{"formula": "SnGeSi14", "sg": "P-42m", "case": "neutral Ge-on-Si antisite defect (Ge(Si)) (site 4 of 5), 32-atom cell", "xc": "PBE0@PBE", "theoretical largest gap near E_F [eV]": 1.444, "theoretical HOMO-LUMO gap [eV]": 1.444}
{"formula": "rock-salt AgCl", "sg": "Fm-3m", "case": "Zn substituting for Ag, 1 in 16", "xc": "DFT-LDA", "theoretical largest gap near E_F [eV]": 0.501, "theoretical HOMO-LUMO gap [eV]": 0.000, "expt.": "undoped AgCl (rock-salt, Fm-3m): band gap = 3.2 eV (300 K, indirect)"}
{"formula": "WMoS4", "sg": "Pmma", "case": "In incorporated on the Mo sublattice (In(Mo)), 1 in 4", "xc": "PBE+D3(BJ)", "theoretical largest gap near E_F [eV]": 0.374, "theoretical HOMO-LUMO gap [eV]": 0.000, "expt.": "undoped WMoS4 (alloy, P63/mmc): band gap = 1.4 eV (photoluminescence at ambient conditions)"}
{"formula": "Ge2STe", "sg": "R3m", "case": "N incorporated on the S sublattice (N(S)), 14.3% N", "xc": "rev-vdW-DF2", "theoretical largest gap near E_F [eV]": 0.553, "theoretical HOMO-LUMO gap [eV]": 0.000}
{"formula": "NbCoSn", "sg": "I-4m2", "case": "neutral Co vacancy defect (v(Co)), under -1.5% of biaxial strain in the (001) plane, 24-atom cell", "xc": "GGA-PBEsol", "remark": "doubtful: the moment doesn't fit the electron count, so bands are partly filled on this k-mesh", "theoretical largest gap near E_F [eV]": 0.562, "theoretical HOMO-LUMO gap [eV]": 0.000}
{"formula": "CdZnSe2", "sg": "P-4m2", "xc": "HSE06@PBE", "theoretical largest gap near E_F [eV]": 1.733, "theoretical HOMO-LUMO gap [eV]": 1.733, "expt.": "CdZnSe2 (alloy, F-43m): band gap = 2.1 eV (experimental value quoted from Adachi's 2009 compilation)"}
{"formula": "KAg2PS4", "sg": "I-42m", "case": "Mg incorporated on the Ag sublattice (Mg(Ag)), 25% Mg", "xc": "DFT-LDA", "theoretical largest gap near E_F [eV]": 1.261, "theoretical HOMO-LUMO gap [eV]": 0.000, "expt.": "undoped KAg2PS4 (I-42m): band gap = 2.92 eV (powder, optical absorption edge)"}
{"formula": "beta-Si3N4", "sg": "P63/m", "case": "C substituting for N (site 2 of 2), 12.5% C", "xc": "HSE06@PBE", "theoretical largest gap near E_F [eV]": 2.652, "theoretical HOMO-LUMO gap [eV]": 1.448, "total magnetic moment per cell [μB]": 0.993, "highest spin moment of any atom [μB]": 0.223, "expt.": "undoped Si3N4 (amorphous): band gap = 5.0 eV (stoichiometric)"}
{"formula": "CsCNS", "sg": "Pnma", "xc": "GGA-PBE", "theoretical largest gap near E_F [eV]": 4.285, "theoretical HOMO-LUMO gap [eV]": 4.285}
{"formula": "Si3Ge3N8", "sg": "Cc", "xc": "HSE06@PBE", "theoretical largest gap near E_F [eV]": 4.999, "theoretical HOMO-LUMO gap [eV]": 4.999}
{"formula": "SnSiO4", "sg": "P-42_1m", "xc": "PBEsol+D3(BJ)", "theoretical largest gap near E_F [eV]": 2.083, "theoretical HOMO-LUMO gap [eV]": 2.083}
{"formula": "Mg4GeSiO8", "sg": "Ima2", "case": "neutral O vacancy defect (v(O)) (site 5 of 6), 28-atom cell", "xc": "HSE06@PBE", "theoretical largest gap near E_F [eV]": 3.196, "theoretical HOMO-LUMO gap [eV]": 1.648}